Calculated properties

formula & symmetry & system & functional & result & measured \\
\hline
In$_{4}$AsN$_{3}$ & P$\bar{4}$3m & +1.5% uniaxial strain along [001] & LDA & E$_{strain}$ 0.874 meV/atom; uniaxial stress (tension positive) 1.114 GPa & - \\
tin silicide (SnSi$_{5}$) & P3m1 & - & revTPSS & heat of formation 0.11 eV per atom & - \\
InGaAlP3 & P3m1 & started as P3m1 (form 2) & GFN1-xTB (tight binding) & average volume per atom 23.1 Å³/atom & - \\
zinc cadmium tin oxide (ZnCdSn$_{4}$O$_{6}$) & Cm & - & PBE & shortest bond length from O to its first coordination sphere 2.101 Å; distance from O to its farthest first-shell neighbor 2.337 Å & - \\
MgSn2Zn3Se6 & P31m & - & PET-OMat-S+D3(BJ) (machine-learned potential) & average volume per atom 27.5 Å³/atom & - \\
LaF3 & Pm-3m & - & r²SCAN & average volume per atom 25.4 Å³/atom & LaF3 (P-3c1): volume = 13.69 Å³/atom (diffraction) \\
intermetallic PtCu$_{5}$ & C2/m & +0.5% uniaxial strain along [001] & LDA & D(E) averaged from about 0.2 eV below to about 0.2 eV above E$_{F}$ 0.316 states/eV per atom & - \\
PbSnCdS3 & I4mm & - & RPBE & D(E) averaged from about 0.2 eV below to about 0.2 eV above E$_{F}$ 0.036 states/eV per atom & - \\